Computed values

* tetragonal V5Mn4Cu (space group P4/mmm, No. 123), external pressure of 3 GPa: optB86b-vdW density of states N(E) averaged over approximately E_F ± 0.2 eV 0.577 states/eV per atom
* tetragonal PdNi2Cd (space group P4/mmm, No. 123): DFT (PBEsol) (remark: without LO-TO splitting) maximum zone-center phonon frequency (no LO-TO splitting) 242 1/cm
* orthorhombic Mg6RhPt5 (space group Cmmm, No. 65), -3% uniaxial deformation along [010]: PET-MAD-S 1.6 (machine-learned potential) average volume per atom 15.2 Å3/atom
* trigonal Ta2W3Ru4 (space group P-3m1, No. 164): BEEF-vdW calculated VBM–CBM gap 0.00 eV
* AgGaTe2 (space group P-4m2): DFT (PBEsol) average volume per atom 30.0 Å3/atom; vs experiment: AgGaTe2 (I-42d): volume = 29.51 Å³/atom (diffraction)
* monoclinic CdAl4Se7 (space group C2/c, No. 15): DFT (r2SCAN) average volume per atom 26.4 Å3/atom
* Fe6CAs2 (space group P-31m), at 10 GPa: DFT (PBEsol) a 4.531 Å, lattice constant c 5.666 Å, ρ 8.190 g/cm^3, avg. NN distance r_NN 1.974 Å, average first-shell bond length around the Fe site 1.861 Å
* monoclinic MgPbHg6Se8 (space group Pm, No. 6): PET-OMat-S (machine-learned potential) average volume per atom 31.4 Å3/atom